Simulation summary

Calculations on In3GaAl2N6 [P3m1] (+1.2% biaxial strain in the (0001) plane) with r2SCAN+D3(BJ)-ATM yield an E(ε) − E(0) of 3.710 meV per atom and an average in-plane stress (tensile positive) of 3.740 GPa.

With r²SCAN, we obtain for ordered Ti0.5Hf0.5C [#166] (at the lattice parameters of TiVC2) (remark: without LO-TO splitting) a highest Γ-point phonon frequency of 858 cm⁻¹.

With WC, we obtain for Sc3Se2Te2 [C2/m] a D(E) averaged from about 0.2 eV below to about 0.2 eV above E_F of 0.424 states/eV per atom.

With LDA, we obtain for TaP2 [#191] an E_form of 0.14 eV per atom.

With PET-OMat-S (machine-learned potential), we obtain for NaCuS [#194] a min. optical phonon freq. at Γ (imag. as negative) of 58.62 cm⁻¹.

With r²SCAN, we obtain for ordered SnSe0.5Te0.5 [#59] (at the lattice parameters of Pb2SeTe) a mean nearest-neighbour (NN) spacing of 2.963 Å and an average Sn-site bond length (6 nearest neighbors) of 3.187 Å.

Calculations on Y2ScAlN4 [Pmmm] with vdW-DF3-opt1 (remark: doubtful: it includes the strain energy of another functional's geometry) yield an E_form of -1.66 eV per atom.

Calculations on LiSrP [#187] ((11-20) in-plane biaxial strain of +2.4%, no out-of-plane cell relaxation) with GGA-PBEsol (remark: without LO-TO splitting) yield a highest Γ-point phonon frequency of 418 cm⁻¹.

With GGA-PBEsol, we obtain for V2AlC [R3m] a min. optical phonon freq. at Γ (imag. as negative) of 187.0 cm⁻¹, a phonon resistivity ρ_ph perpendicular to c at T = 300 K of 12.04 μΩ-cm, an e-ph resistivity at 300 K (I ∥ c) of 55.63 μΩ-cm, an electron-phonon coupling strength λ of 0.273 and an electron mean free path (EMFP) at 300 K of 8.078 nm. In experiments on V2AlC (P63/mmc), the resistivity is 25 μΩ cm (300 K).

With r²SCAN, we obtain for TiAg [Pmma] (-2.4% biaxial strain in the (010) plane) a D(E) averaged from about 0.2 eV below to about 0.2 eV above E_F of 0.746 states/eV per atom, an average electron speed at the Fermi level of 3.835 10⁵ m/s, a degree of spin polarisation around E_F of -4.81 %, a largest single-site spin moment (m_max) of 1.103 Bohr magnetons and an average in-plane stress (tensile positive) of -3.954 GPa.

Calculations on ordered GaP0.2Sb0.8 [#160] (at the lattice parameters of In5PSb4) with LDA yield a D(E) averaged from about 0.2 eV below to about 0.2 eV above E_F of 0.078 states/eV per atom.

Calculations on HfZrPtS6 [P3m1] (+2.25% biaxial strain in the (0001) plane) with LDA yield a volume per atom of 20.0 Å^3/atom.